- tetragonal C<sub>2</sub>GaSc<sub>2</sub> (space group I4/mmm): r2SCAN meta-GGA density of states within about 0.2 eV of the Fermi level 0.376 states/eV per atom, Drude plasma energy (mean over directions) 4.166 eV, Drude plasma energy (in the basal plane) 4.231 eV, Drude plasma energy (along c) 4.032 eV, resistivity times mean free path, ρλ (mean over directions) 14.86 10⁻¹⁶ Ω m², resistivity times mean free path, ρλ (in the basal plane) 14.36 10⁻¹⁶ Ω m²
- TiB2 (space group P6/mmm), on the lattice of ZrB2: DFT (PBE) density of states within about 0.2 eV of the Fermi level 0.157 states/eV per atom, mean Fermi velocity 4.382 10⁵ m/s
- CsCl-type RhIn (space group Pm-3m): DFT-LDA density of states within about 0.2 eV of the Fermi level 0.616 states/eV per atom, mean Fermi velocity 4.016 10⁵ m/s
- cubic In<sub>3</sub>La (space group Pm-3m): revPBE density of states within about 0.2 eV of the Fermi level 0.530 states/eV per atom
- tetragonal AlGeLa (space group I4<sub>1</sub>md): r2SCAN meta-GGA (remark: doubtful) density of states within about 0.2 eV of the Fermi level 0.156 states/eV per atom
- trigonal C<sub>3</sub>HfTa<sub>2</sub> (space group P-3m1): r2SCAN meta-GGA density of states within about 0.2 eV of the Fermi level 0.249 states/eV per atom
- face-centered cubic Pt, -2.4% [110] uniaxial strain, lateral dimensions fixed: DFT-LDA density of states within about 0.2 eV of the Fermi level 1.664 states/eV per atom, mean Fermi velocity 4.622 10⁵ m/s, Drude plasma energy (mean over directions) 9.321 eV, resistivity times mean free path, ρλ (mean over directions) 3.351 10⁻¹⁶ Ω m², energy relative to the unstrained cell 11.40 meV/atom, uniaxial stress, positive in tension -11.53 GPa; vs experiment: unstrained Pt (Fm-3m): plasma energy 5.15 eV (Drude fit by eye to infrared optical constants)
- tetragonal H<sub>2</sub>Ti, at 9 gigapascals: r²SCAN+rVV10 density of states within about 0.2 eV of the Fermi level 0.272 states/eV per atom